ordered Cd$_{0.5}$Mg$_{0.5}$O in No. 122 | r²SCAN | E$_{f}$ -2.04 eV atom⁻¹
zinc indium selenide in No. 160, under biaxial strain of +3% in the (0001) plane, other dimensions fixed | SevenNet-0+D3(BJ) (machine-learned potential) | elastic strain energy 13.53 meV atom⁻¹ | average in-plane stress (σ$_{xx}$ + σ$_{yy}$)/2 (tensile > 0) 2.618 GPa
Ir$_{2}$Pt$_{2}$Cu$_{3}$ in No. 12 | HSE | computed band gap 0.00 eV
W$_{2}$In$_{2}$C in No. 194 | PET-OMat-S (machine-learned potential) | elastic constant C$_{11}$ 210.6 GPa | elastic constant C$_{12}$ 90.84 GPa | elastic constant C$_{13}$ 82.45 GPa | elastic constant C$_{33}$ 300.6 GPa | elastic constant C$_{44}$ -76.20 GPa
Ta6W5Nb in Immm | N12 | computed band gap 0.00 eV
C4H10Cl2N10Zn in C2/c, at 8 GPa | HSE | computed direct gap E$_{g}$,dir 5.729 eV
CdMnO$_{3}$ in No. 140 | optPBE-vdW (remark: not the ground state) | E$_{f}$ -1.55 eV atom⁻¹
TaPt3 in I4/mmm | GGA-PBEsol (remark: without LO-TO splitting) | highest Γ-point phonon frequency 181 1/cm
BaCd$_{2}$P$_{2}$ in No. 164, (11$\bar{2}$0) plane strained biaxially by +3% | HSE06@PBE | computed direct gap E$_{g}$,dir 1.077 eV; vs observed: unstrained BaCd2P2 (P-3m1): band gap = 1.46 eV (powder, photoluminescence)
KNiO$_{6}$I in No. 149, ε_[0001] = +2.4%, uniaxial | SCAN | computed band gap 1.92 eV
Ga3Sb4BN8 in P3m1 | GGA-PBEsol | atomic volume 14.4 Å³/atom
YScTl2Se4 in P2/m | GGA-PBEsol (remark: without LO-TO splitting) | highest Γ-point phonon frequency 234 1/cm
CaAg6Pb2 in P4/mmm | r2SCAN+SOC | atomic volume 22.1 Å³/atom
PdNSe$_{2}$F$_{6}$ in No. 65 | r2SCAN+D3(BJ) | mass per unit volume 4.213 g/cm^3 | mean nearest-neighbour (NN) spacing 1.832 angstrom | length of lattice vector a 7.532 angstrom | lattice parameter b 7.690 angstrom | c-axis lattice parameter 5.340 angstrom | mean first-shell distance ⟨R⟩ for the Se site 1.645 angstrom
CrPt$_{5}$ in No. 65 | GGA-PBEsol | E$_{f}$ -0.17 eV atom⁻¹
FeRhCu2 in P4/mmm | r²SCAN | E$_{f}$ -0.01 eV atom⁻¹